HfAuZn (P-6m2) by r2SCAN → volume 17.5 Å³ per atom
Mn3Si (Fm-3m), -3.6% uniaxial strain along [001] by AM05 → volume 10.6 Å³ per atom [experiment: unstrained Mn3Si (Fm-3m): volume = 11.67 Å³/atom (diffraction)]
NiAs-type AlAs, +2.4% biaxial strain in the (0001) plane by r2SCAN → volume 18.7 Å³ per atom [experiment: unstrained AlAs (F-43m): volume = 22.67 Å³/atom (diffraction)]
half-Heusler PtTiGe (F-43m), +2% uniaxial strain along [001] by WC → volume 17.6 Å³ per atom
AlBN2 (P-4m2), at 2.5 GPa by r2SCAN → volume 8.0 Å³ per atom
trigonal Se (P3121) by LDA (remark: doubtful: it relaxed to a cell whose proportions differ from the given one's by over 8%) → volume 22.8 Å³ per atom [experiment: volume = 27.10 Å³/atom (diffraction)]
CaPAs (P2_1/m) by MACE-MPA-0 (machine-learned potential) → volume 22.0 Å³ per atom
BiMgO3 (R-3), -1% biaxial strain in the (10-10) plane by HISS → volume 12.9 Å³ per atom
LaYLuF3Br6 (Cm) by HSE06+D3(BJ) → volume 28.2 Å³ per atom
LiClF (I4/mmm) by PBEsol → volume 14.6 Å³ per atom
InCa3AsO3 (P6_3/mmc) by BLYP → volume 24.1 Å³ per atom
Ga2InZn3Pd3Rh3 (Cmm2), at 4 GPa by MACE-MPA-0 (machine-learned potential) → volume 14.4 Å³ per atom
Cu2NaKTe2 (P-3m1) by PBEsol → volume 25.6 Å³ per atom
Cu2MoWTa4 (Amm2) by PET-OMAD-S (machine-learned potential) → volume 15.6 Å³ per atom
TiZrGe2O8 (Immm), at 5 GPa by PET-OMat-S (machine-learned potential) → volume 10.6 Å³ per atom
Hf2RuTiO8 (Cmmm) by HSE06 → volume 11.4 Å³ per atom
SnPb5Si2 (Amm2) by vdW-DF2 → volume 40.2 Å³ per atom
In2GaTe2Se (P-3m1) by HSEsol → volume 25.7 Å³ per atom
HfPdGe (P63mc) by optB86b-vdW → volume 17.4 Å³ per atom
MgSO4 (I-4) by PET-OMat-S (machine-learned potential) → volume 17.8 Å³ per atom [experiment: MgSO4 (Pnma): volume = 11.30 Å³/atom (4 K, diffraction)]
InCdWF6 (P312) by HSE06 (remark: doubtful: the cells may be in different spin or electronic states, so their differences needn't come from the stated change) → volume 23.2 Å³ per atom
Y2SbSe (R-3m) by WC → volume 25.9 Å³ per atom
AlBa3O (Pm-3m) by LAK → volume 33.7 Å³ per atom
LuCsS2 (P6_3/mmc) by MS-B86bl → volume 28.5 Å³ per atom